First-principles data

When a 2D form of BiSbTe2Se (R3m, No. 160) (thickness of 2 layers) is calculated with HSE06@PBE (remark: doubtful), the E_vac − E_VBM is 5.6 eV.

When the (010) surface of SnSiO4 (Cmmm) (9.8 Å film) is calculated with HSE06@PBE, the E_vac − E_VBM is 8.3 eV.

We ran GGA-PBE on a 2D form of MgSnBr6 and found that its E_vac − E_VBM is 7.3 eV.

Experiment gives LiI (Fm-3m) an ionisation energy of 7.3 eV (photoemission threshold). When rock-salt LiI(110) surface (8.5 Å slab) is calculated with GGA-PBE, the E_vac − E_VBM is 6.0 eV.

As measured, SiO2 (amorphous) has an ionisation energy of 9.4 eV. When a (001)-oriented surface of stishovite (SiO2) (5.4 Å slab) is calculated with GGA-PBEsol, the E_vac − E_VBM is 8.0 eV.

We ran HSEsol on zinc-blende SiGe(110) surface (H-passivated thin film, t = 9.8 Å) and found that its E_vac − E_VBM is 4.9 eV.

When a 2D form of ZrSnS4 (P2/m, No. 10) (1 monolayer) is calculated with optB86b-vdW, the E_vac − E_VBM is 6.6 eV.

When ZnP2O6(001) surface (C2/c, No. 15) (9.5 Å slab) is calculated with GGA-PBE, the E_vac − E_VBM is 7.3 eV.

Experimentally, HgTe (F-43m) has an ionisation energy of 5.5 eV (photoelectric threshold). We ran HSE06@PBE on the (10-10) surface of cinnabar HgTe (P3121) (6.8 Å film) and found that its E_vac − E_VBM is 5.2 eV.

When GeSiO4(010) surface (Cc, No. 9) (4.4 Å slab) is calculated with HSE06@PBE, the E_vac − E_VBM is 9.7 eV.

We ran LDA on the (11-20) surface of GaAlN2 (R-3m) (8.9 Å film) and found that its E_vac − E_VBM is 5.0 eV.

As measured, AlAs (F-43m) has an ionisation energy of 6 eV. When the (11-20) surface of wurtzite AlAs (P63mc) (10.0 Å film) is calculated with GGA-PBE, the E_vac − E_VBM is 5.5 eV.

We ran r²SCAN on the (10-10) surface of SnGe (P63mc) (11.1 Å film, hydrogen-capped) and found that its E_vac − E_VBM is 4.5 eV.

When AlB2P2As(11-20) surface (P3m1, No. 156) (8.7 Å slab) is calculated with GGA-PBE, the E_vac − E_VBM is 5.1 eV.

We ran PBE0 on InGaAsBi(11-20) surface (R3m, No. 160) (13.2 Å slab) and found that its E_vac − E_VBM is 4.9 eV.

As measured, the (110) surface of ZnSe (F-43m) has an ionisation energy of 6.82 eV ((110) face). When zinc-blende ZnSe(110) surface (F-43m, No. 216) (8.1 Å slab) is calculated with HSE, the E_vac − E_VBM is 6.4 eV.

When a sheet of BiSbS3 (R3m) (2 layers) is calculated with HSE06@PBE (remark: doubtful), the E_vac − E_VBM is 6.1 eV.

We ran rev-vdW-DF2 on a sheet of GeBi2Te4 (R-3m) (1 layer) and found that its E_vac − E_VBM is 5.4 eV.

When MgZnO2(010) surface (C2/m, No. 12) (7.5 Å slab) is calculated with HSE, the E_vac − E_VBM is 5.6 eV.

We ran HSE06@PBE on AlBNP(11-20) surface (P3m1, No. 156) (9.5 Å slab) and found that its E_vac − E_VBM is 5.5 eV.

When the (10-10) surface of 4H-SiC (P63mc) (5.4 Å film, hydrogen-capped) is calculated with LDA, the E_vac − E_VBM is 5.1 eV.

When the (010) surface of Cd2HgS2Se (Cm) (8.3 Å film) is calculated with r²SCAN, the E_vac − E_VBM is 6.0 eV.

We ran r²SCAN on a 2D form of Pt2Se3Te (remark: doubtful) and found that its E_vac − E_VBM is 5.7 eV.

We ran r²SCAN+D3(BJ) on a 2D form of BiSbSe2Te (R3m, No. 160) (1 monolayer) and found that its E_vac − E_VBM is 5.8 eV.